## CrSBr in Pmmn
vdW-DF-cx results
theoretical energy gap: 0.2 eV
lab value: optical gap 1.34 eV (295 K, exciton resonance from polarised reflectance)

## Cu2InGaTe4 in I-4
PBEsol results
theoretical energy gap: 0.2 eV
lab value: Cu2InGaTe4 (alloy, I-42d): band gap 1.27 eV (film, optical absorption)

## 4H-zinc sulfide, +1.5% biaxial strain in the (0001) plane, other dimensions held
LDA results
theoretical energy gap: 2.0 eV
lab value: unstrained ZnS (4H, P63mc): band gap 3.85 eV

## Mg4HgS5 in R3m, #160
r²SCAN+rVV10 results
theoretical energy gap: 1.7 eV

## w-BN in P63mc
PBE0 results
theoretical energy gap: 7.4 eV
lab value: BN (phase not stated): band gap 6.4 eV (300 K, indirect)

## Au3Pd2Ir in C2/m, #12
PBE results
theoretical energy gap: 0.0 eV

## GaMoAs in I4mm, #107
PBE results
theoretical energy gap: 0.0 eV

## InScN2 in R-3m, #166, +2.4% biaxial strain in the (0001) plane, other dimensions held
r2SCAN results
theoretical energy gap: 2.3 eV

## cubic perovskite lead metastannate in Pm-3m, #221
PBE+rVV10L results
theoretical energy gap: 1.1 eV
lab value: PbSnO3 (Fd-3m): band gap 2.8 eV (powder, UV-vis diffuse reflectance)

## Bi (bismuth) in Pmma, #51, started as P2/m
r²SCAN+D3(BJ) results
theoretical energy gap: 0.0 eV
lab value: Bi (phase not stated): band gap 0.8 eV (monolayer, planar honeycomb bonded to SiC(0001), topologically nontrivial gap)

## Hf4S5TeSe2 in Cm, #8
HSEsol results
theoretical energy gap: 0.6 eV

## In2TeSe in R3m, #160, at 2 GPa
LDA results
remark: doubtful: the gap is so narrow that the bands may be crossed or inverted
theoretical energy gap: 0.1 eV

## IrPtSi2 in Pmn2_1, #31
LDA results
theoretical energy gap: 0.0 eV

## Zr3GeO8 in Immm, #71, +2% uniaxial strain along [010]
GW (G0W0@PBE) results
theoretical energy gap: 3.4 eV

## MnTiO3 (manganese titanate) in Imma, #74
PBEsol results
remark: not the ground state
theoretical energy gap: 0.3 eV

## Rb3TaNb2O9 in Cm, on the lattice of K3TaNb2O9
PBEsol results
theoretical energy gap: 1.9 eV

## Mo2W5N7 in P-6m2, #187
MS2 results
theoretical energy gap: 0.0 eV

## Sn2HfS5Se, two-dimensional structure, -1.5% biaxial strain in its plane
HSE06@PBE results
theoretical energy gap: 1.5 eV

## Hg2SrAs2 in P-3m1, #164
LDA results
theoretical energy gap: 0.0 eV

## MgAlInO4 in R3m, #160
PBEsol+U results
theoretical energy gap: 2.6 eV

## CrTa2N3 in P-62m, #189
PBE results
theoretical energy gap: 0.0 eV

## SnCdGe2O7 in C2, #5, +1% uniaxial strain along [100]
HSE06@PBE results
theoretical energy gap: 3.6 eV

## KScNb2O6 in I-42m
rSCAN results
theoretical energy gap: 0.0 eV

## Ge2SbAlTe5 in P3m1, #156
r2SCAN results
remark: doubtful: so small a gap may close between the k-points
theoretical energy gap: 0.1 eV